Task: estimate the r2SCAN+rVV10 result for Ag$_{3}$GdTe$_{3}$ (R$\bar{3}$, #148).
Answer: maximum on-site magnetic moment 7.02 Bohr magnetons, volume magnetization μ$_{0M}$ 0.00 T and energetic preference for ferromagnetism over the lowest-lying alternative ordering -2 meV per magnetic atom

Task: estimate the r2SCAN meta-GGA result for CdGd$_{2}$Ru (Fm$\bar{3}$m, #225).
Answer: maximum on-site magnetic moment 7.22 Bohr magnetons, volume magnetization μ$_{0M}$ 1.82 T and absolute value of the spin polarization at E$_{F}$ 9 %

Q: What does r2SCAN+U+rVV10 give for As$_{2}$Ni$_{2}$O$_{8}$Sr (R$\bar{3}$, #148)?
A: The maximum on-site magnetic moment is 1.70 Bohr magnetons, the volume magnetization μ$_{0M}$ is 0.00 T and the energetic preference for ferromagnetism over the lowest-lying alternative ordering is -4 meV per magnetic atom.

Task: estimate the r2SCAN meta-GGA result for Ca2MnIr3 (R-3m).
Answer: maximum on-site magnetic moment 3.61 Bohr magnetons, volume magnetization μ$_{0M}$ 0.00 T, absolute value of the spin polarization at E$_{F}$ 0.00 % and energetic preference for ferromagnetism over the lowest-lying alternative ordering -38 meV per magnetic atom

Task: estimate the GGA-PBEsol result for paramelaconite (Cu$_{4}$O$_{3}$).
Answer: maximum on-site magnetic moment 0.38 Bohr magnetons, volume magnetization μ$_{0M}$ 0.00 T, absolute value of the spin polarization at E$_{F}$ 0.00 % and energetic preference for ferromagnetism over the lowest-lying alternative ordering -7 meV per magnetic atom
In the lab, Cu4O3 (I41/amd) shows an ordered moment of 0.46 μB (for Cu, on Cu²⁺, the only magnetic site, by neutron diffraction, on a natural single crystal).

Q: What does r2SCAN meta-GGA give for MnP-type AsFe (Pnma, #62)?
A: The maximum on-site magnetic moment is 2.02 Bohr magnetons, the volume magnetization μ$_{0M}$ is 0.00 T, the absolute value of the spin polarization at E$_{F}$ is 0.00 % and the energetic preference for ferromagnetism over the lowest-lying alternative ordering is -148 meV per magnetic atom.
Measurements on it find an ordered moment of 0.5 μB (MnP type, for Fe, double helix magnetic order).

Task: estimate the r2SCAN meta-GGA result for N$_{5}$ScU$_{4}$ (R$\bar{3}$m, #166).
Answer: maximum on-site magnetic moment 1.60 Bohr magnetons, volume magnetization μ$_{0M}$ 0.00 T, absolute value of the spin polarization at E$_{F}$ 0.00 % and energetic preference for ferromagnetism over the lowest-lying alternative ordering -44 meV per magnetic atom

Task: estimate the r2SCAN+U result for Li2Ni3AlO6 (C2).
Answer: maximum on-site magnetic moment 1.66 Bohr magnetons, volume magnetization μ$_{0M}$ 0.00 T and energetic preference for ferromagnetism over the lowest-lying alternative ordering -55 meV per magnetic atom

Q: What does r2SCAN+rVV10 give for Ag$_{8}$Cd$_{4}$CoS$_{4}$Se$_{12}$Sn$_{3}$ (Cm, #8)?
A: The maximum on-site magnetic moment is 1.89 Bohr magnetons and the volume magnetization μ$_{0M}$ is 0.01 T.

Q: What does r2SCAN meta-GGA give for NdNiO$_{2}$ (P4/mmm, #123) (remark: 4f moments left out)?
A: The maximum on-site magnetic moment is 0.98 Bohr magnetons, the volume magnetization μ$_{0M}$ is 0.00 T, the absolute value of the spin polarization at E$_{F}$ is 0.00 % and the energetic preference for ferromagnetism over the lowest-lying alternative ordering is -65 meV per magnetic atom.

Task: estimate the r2SCAN meta-GGA result for Fe$_{4}$Ge$_{2}$Lu (Pnnm, #58).
Answer: maximum on-site magnetic moment 2.64 Bohr magnetons, volume magnetization μ$_{0M}$ 1.09 T, absolute value of the spin polarization at E$_{F}$ 9 % and energetic preference for ferromagnetism over the lowest-lying alternative ordering 21 meV per magnetic atom
When it is measured, the ordered moment is 0.44 μB (for Fe, by neutron diffraction).

Q: What does r2SCAN meta-GGA give for Al$_{7}$CrO$_{48}$W$_{12}$ (P1, #1) (remark: the magnetic order is undecided)?
A: The maximum on-site magnetic moment is 2.34 Bohr magnetons, the volume magnetization μ$_{0M}$ is 0.03 T and the energetic preference for ferromagnetism over the lowest-lying alternative ordering is 0.0 meV per magnetic atom.

Q: What does r2SCAN+D4 give for Nb3SiTe6 (Pnma) (remark: the magnetic order is undecided)?
A: The maximum on-site magnetic moment is 0.18 Bohr magnetons, the volume magnetization μ$_{0M}$ is 0.02 T, the absolute value of the spin polarization at E$_{F}$ is 8 % and the energetic preference for ferromagnetism over the lowest-lying alternative ordering is 0.0 meV per magnetic atom.

Q: What does r2SCAN meta-GGA give for Hf$_{8}$O$_{32}$TcZr$_{7}$ (P1, #1) (remark: the magnetic order is undecided)?
A: The maximum on-site magnetic moment is 1.71 Bohr magnetons, the volume magnetization μ$_{0M}$ is 0.06 T and the energetic preference for ferromagnetism over the lowest-lying alternative ordering is 0.0 meV per magnetic atom.

Task: estimate the r2SCAN meta-GGA result for BaNd2Mn2O7 (I4/mmm) (remark: 4f moments left out; the magnetic order is undecided).
Answer: maximum on-site magnetic moment 3.37 Bohr magnetons, volume magnetization μ$_{0M}$ 0.60 T, absolute value of the spin polarization at E$_{F}$ 100 % and energetic preference for ferromagnetism over the lowest-lying alternative ordering 0.0 meV per magnetic atom

Task: estimate the r2SCAN meta-GGA result for N$_{32}$Sr$_{32}$TiV$_{7}$ (P1, #1) (remark: the magnetic order is undecided).
Answer: maximum on-site magnetic moment 0.03 Bohr magnetons and volume magnetization μ$_{0M}$ 0.01 T

Q: What does HSE06 hybrid DFT give for Ca$_{3}$Mo$_{2}$O$_{7}$ (Cmc2$_{1}$, #36)?
A: The maximum on-site magnetic moment is 0.98 Bohr magnetons, the volume magnetization μ$_{0M}$ is 0.00 T and the energetic preference for ferromagnetism over the lowest-lying alternative ordering is -81 meV per magnetic atom.

Task: estimate the r2SCAN meta-GGA result for MnSiV$_{6}$ (Pm$\bar{3}$, #200).
Answer: maximum on-site magnetic moment 2.24 Bohr magnetons, volume magnetization μ$_{0M}$ 0.01 T, absolute value of the spin polarization at E$_{F}$ 3 % and energetic preference for ferromagnetism over the lowest-lying alternative ordering 77 meV per magnetic atom

Q: What does r2SCAN meta-GGA give for Ba3Sn2 (R-3) (remark: the magnetic order is undecided)?
A: The maximum on-site magnetic moment is 0.03 Bohr magnetons, the volume magnetization μ$_{0M}$ is 0.01 T and the absolute value of the spin polarization at E$_{F}$ is 8 %.

Task: estimate the r2SCAN+U result for Ti2V2O7 (C2/m).
Answer: maximum on-site magnetic moment 1.53 Bohr magnetons, volume magnetization μ$_{0M}$ 0.00 T and energetic preference for ferromagnetism over the lowest-lying alternative ordering -3 meV per magnetic atom

Q: What does r2SCAN+U give for ilmenite NiO$_{3}$Ti?
A: The maximum on-site magnetic moment is 1.69 Bohr magnetons, the volume magnetization μ$_{0M}$ is 0.00 T and the energetic preference for ferromagnetism over the lowest-lying alternative ordering is -2 meV per magnetic atom.
As measured, it has an ordered moment of 2.25 μB (ilmenite, for Ni) and a saturation moment per atom of 0.446 μB (in a saturating field, 1.5 K, pulsed-field magnetisation).

Q: What does HSE06 hybrid DFT give for Sr2FeWO6 (P21/c)?
A: The maximum on-site magnetic moment is 3.48 Bohr magnetons, the volume magnetization μ$_{0M}$ is 0.00 T and the energetic preference for ferromagnetism over the lowest-lying alternative ordering is -5 meV per magnetic atom.
Measurements on Sr2FeWO6 (P21/c) find an ordered moment of 3.86 μB (for Fe, 10 K, neutron powder diffraction).

Q: What does r2SCAN meta-GGA give for CrCu$_{3}$Se$_{4}$ (P$\bar{4}$3m, #215)?
A: The maximum on-site magnetic moment is 1.76 Bohr magnetons, the volume magnetization μ$_{0M}$ is 0.07 T, the absolute value of the spin polarization at E$_{F}$ is 97 % and the energetic preference for ferromagnetism over the lowest-lying alternative ordering is 18 meV per magnetic atom.

Q: What does r2SCAN+rVV10 give for Sn$_{4}$Ti$_{6}$Zr (R$\bar{3}$m, #166) (remark: the magnetic order is undecided)?
A: The maximum on-site magnetic moment is 0.70 Bohr magnetons, the volume magnetization μ$_{0M}$ is 0.00 T, the absolute value of the spin polarization at E$_{F}$ is 0.00 % and the energetic preference for ferromagnetism over the lowest-lying alternative ordering is -4 meV per magnetic atom.

Q: What does r2SCAN meta-GGA give for MnSb2O4 (P42/mbc)?
A: The maximum on-site magnetic moment is 4.15 Bohr magnetons, the volume magnetization μ$_{0M}$ is 0.00 T and the energetic preference for ferromagnetism over the lowest-lying alternative ordering is -39 meV per magnetic atom.
When it is measured, the ordered moment is 4.32 μB (for Mn, at 5 K, by neutron diffraction, on a powder).

Task: estimate the r2SCAN meta-GGA result for BaO$_{4}$Ru (P2$_{1}$/c, #14).
Answer: maximum on-site magnetic moment 0.79 Bohr magnetons, volume magnetization μ$_{0M}$ 0.00 T and energetic preference for ferromagnetism over the lowest-lying alternative ordering -5 meV per magnetic atom

Q: What does HSE06 hybrid DFT give for 3R-AgFeO$_{2}$?
A: The maximum on-site magnetic moment is 4.06 Bohr magnetons and the volume magnetization μ$_{0M}$ is 1.17 T.

Q: What does r2SCAN meta-GGA give for CrN$_{32}$Ta$_{15}$Zn$_{8}$ (P1, #1) (remark: the magnetic order is undecided)?
A: The maximum on-site magnetic moment is 0.89 Bohr magnetons, the volume magnetization μ$_{0M}$ is 0.02 T and the energetic preference for ferromagnetism over the lowest-lying alternative ordering is 0.0 meV per magnetic atom.

Q: What does r2SCAN+rVV10 give for BiGe$_{2}$Sr$_{5}$ (I4/mcm, #140) (remark: the magnetic order is undecided)?
A: The maximum on-site magnetic moment is 0.05 Bohr magnetons, the volume magnetization μ$_{0M}$ is 0.04 T and the absolute value of the spin polarization at E$_{F}$ is 41 %.

Task: estimate the r2SCAN+U result for Cr$_{2}$Ga$_{2}$MgNiO$_{8}$ (C2, #5).
Answer: maximum on-site magnetic moment 2.43 Bohr magnetons, volume magnetization μ$_{0M}$ 0.00 T and energetic preference for ferromagnetism over the lowest-lying alternative ordering -9 meV per magnetic atom

Task: estimate the r2SCAN meta-GGA result for CeCuGe$_{2}$Ni (P4/nmm, #129) (remark: the magnetic order is undecided).
Answer: maximum on-site magnetic moment 0.82 Bohr magnetons, volume magnetization μ$_{0M}$ 0.00 T and absolute value of the spin polarization at E$_{F}$ 0.00 %

Q: What does r2SCAN meta-GGA give for CaCu5-type Ni$_{5}$Th?
A: The maximum on-site magnetic moment is 0.40 Bohr magnetons, the volume magnetization μ$_{0M}$ is 0.19 T, the absolute value of the spin polarization at E$_{F}$ is 49 % and the energetic preference for ferromagnetism over the lowest-lying alternative ordering is 16 meV per magnetic atom.